DFT results

1. CrF6Rh in P-31c, #163: MACE-MPA-0 (machine-learned potential) lowest optical phonon at the zone centre (negative if imaginary) 110.2 cm⁻¹
2. CuS2C2O6H6 in P-1, #2: HSE06+D3(BJ) largest spin moment on one atom 0.806 μB
3. L12 CoPt3, -0.75% strain applied along the [110] axis: MACE-MPA-0 (machine-learned potential) energy relative to the unstrained cell 0.722 meV/atom, uniaxial stress, positive in tension -2.139 GPa
4. F6NiTa in P4/mmm, #123, P4/mmm-ordered, unlike-pair fraction 67%: PBEsol+U (remark: doubtful) volume 15.9 Å³ per atom
5. LiSe2V in R3m, #160: HSE06 (remark: doubtful) hole mass (harmonic mean over directions) 1.200 m_e
6. VW3Se7Te in P3m1: HSE12s largest spin moment on one atom 1.519 μB
7. Br6CdCrK in P312, #149, ε_biax = +1% in the (0001) plane, all other strains zero: HSE06 net magnetic moment 0.33 μB per atom
8. zirconium dioxide in Pca2_1, #29, (010)-plane biaxial strain: -1.5%: PBEsol computed band gap 3.88 eV [lab value: unstrained ZrO2 (P21/c): band gap 5.5 eV]
9. Ag2P2Sn in P-3m1, #164: PET-MAD-S 1.6 (machine-learned potential) formation energy 0.16 eV per atom
10. monoclinic BiO3Sr, applied [100]–[010] shear of +0.75%: PBEsol computed smallest direct gap 1.016 eV
11. LiLuNiGe in F-43m: PET-OMat-S (machine-learned potential) lowest optical phonon at the zone centre (negative if imaginary) 155.1 cm⁻¹
12. Ag5Cu in Cmmm, #65, ε_biax = +3% in the (001) plane, all other strains zero: LDA (remark: doubtful: the k-mesh, or the interpolation on it, may be too coarse) density of states within about 0.2 eV of the Fermi level 0.293 states/eV per atom
13. ordered In0.8Ga0.2P0.4Sb0.6 in C2, #5: PET-OMat-S (machine-learned potential) lowest optical phonon at the zone centre (negative if imaginary) 15.53 cm⁻¹
14. Bi2In in P6/mmm, #191, uniaxial ε_[1-100] = +1.6%, ε_⊥ = 0: SCAN density of states within about 0.2 eV of the Fermi level 0.501 states/eV per atom
15. CoFeNi2 in Pmm2, #25: MACE-MPA-0 (machine-learned potential) bulk modulus 192 GPa
16. CdLi2Te2 in P2_1/m, #11: PBEsol volume 26.0 Å³ per atom
17. Hf2CrPt in P4/mmm: PBEsol+DMFT computed band gap 0.00 eV
18. BiO3Ti in Pm-3m, #221: PBEsol density of states within about 0.2 eV of the Fermi level 0.478 states/eV per atom, shear modulus (Hill average) 46.91 GPa, Young's modulus (Hill average) 130.2 GPa, elastic constant C11 308.1 GPa, elastic constant C12 136.6 GPa, elastic constant C44 30.57 GPa
19. Ga2AlAs3 in Cmc21: r2SCAN lattice constant a 4.003 Å, lattice constant b 20.75 Å, lattice constant c 6.590 Å, density 4.745 g/cm³, mean distance to the nearest neighbour 2.451 Å
20. tetragonal CHN, under an applied pressure of 1 GPa: PBEsol+D3(BJ) hole mass (harmonic mean over directions) 2.681 m_e
21. CuMgZr in P4/nmm, #129: PET-OMat-S (machine-learned potential) formation energy -0.12 eV per atom
22. Ba2Se3SiTe in P2_1/m, #11: HSE06 volume 32.4 Å³ per atom
23. CaGe4O4 in I4_1/amd, #141: WC (remark: doubtful: it includes the strain energy of another functional's geometry) formation energy -0.74 eV per atom
24. In3Ru in P4_2/mnm, #136, uniaxial ε_[100] = -2.4%, ε_⊥ = 0: MACE-MPA-0 (machine-learned potential) energy relative to the unstrained cell 6.653 meV/atom, uniaxial stress, positive in tension -3.978 GPa